compound	symmetry	system	expt.	theory	volume [Å³ per atom]
AgNCO	P21/m	+1% biaxial strain in the (001) plane	unstrained AgNCO (P21/m): volume 14.89 Å³/atom (diffraction)	rVV10	15.2
Ir5 Pt1	P4/mmm, No. 123	-	-	HSE06	14.2